Calculated properties

Calculations on defect chalcopyrite ZnIn2Te4 with r2SCAN+D3 yield a cell volume per atom of 33.5 Å3/atom.

With HSEsol, we obtain for α-Dy2S3 (remark: 4f levels left out) a calculated minimum direct energy gap of 1.33 eV. When it is measured, the band gap is 1.77 eV (orthorhombic).

With GGA-PBE, we obtain for 211 MAX phase V2AlC a polycrystalline shear modulus G of 133 GPa, a tensile modulus (isotropic) of 317 GPa, a ν_iso of 0.193, an elastic constant C11 of 338 GPa, an elastic constant C12 of 72.7 GPa and an elastic constant C13 of 102 GPa. When it is measured, the shear modulus is 116 GPa (polycrystal, ultrasonic speeds of sound), the Young's modulus is 277 GPa (polycrystal, ultrasonic speeds of sound) and the Poisson's ratio is 0.2 (211 MAX phase).

With GGA-PBEsol, we obtain for cubic CdS [F-43m] an elastic constant C33 of 74.4 GPa, an elastic constant C44 of 26.3 GPa and an elastic constant C66 of 26.3 GPa.